First-principles data

InBP2 in P-4m2, no. 115 / revTPSS / volume: 18 Å³/atom
Mn6IrPd in P-6m2 / MACE-MPA-0 (machine-learned potential) / volume: 13 Å³/atom
RbAg4In6 in P-6m2, no. 187, pressure: 4 GPa / DFT (PBEsol) / density of states within about 0.4 eV of the Fermi level: 0.305 states/eV per atom
TiMo in Cmmm, no. 65 / optB88-vdW / volume: 16 Å³/atom
CaAsTe3 in R-3, no. 148 / PBE+D3(BJ) (remark: without LO-TO splitting) / highest zone-center phonon: 241 cm-1
ferroelectric lithium metaniobate, (10-10) plane strained biaxially by -0.5% / DFT (LDA) / volume: 10 Å³/atom [expt.: unstrained LiNbO3 (R3c): volume 10.55 Å³/atom (diffraction)]
SrPbSe2 in R-3m, no. 166, using the CaPbSe2 cell parameters / DFT (PBEsol) (remark: without LO-TO splitting) / highest zone-center phonon: 161 cm-1
elemental lithium in Im-3m, no. 229, bcc starting configuration / DFT (r2SCAN) / volume: 21 Å³/atom [expt.: volume 21.63 Å³/atom (293 K, diffraction)]
cubic perovskite rubidium cadmium trichloride, using the CsCdCl3 cell parameters / PBEsol+D3 / shear modulus (Hill average): 17.50 GPa / Young's modulus (Hill average): 45.36 GPa / elastic constant C11: 70.27 GPa / elastic constant C12: 20.46 GPa / elastic constant C44: 13.78 GPa
AgIn in P4/mmm / r2SCAN+D3(BJ) / density of states within about 0.2 eV of the Fermi level: 0.313 states/eV per atom / mean Fermi velocity: 12.35 10⁵ m/s
Sn2GeC in P-4m2, no. 115 / DFT (PBEsol) / lowest optical phonon at the zone centre (negative if imaginary): 69.34 cm⁻¹
chalcopyrite CdGeP2 in I-42d / HSE06@PBE / calculated band gap: 1.3 eV [expt.: band gap 1.8 eV (chalcopyrite, 298 K)]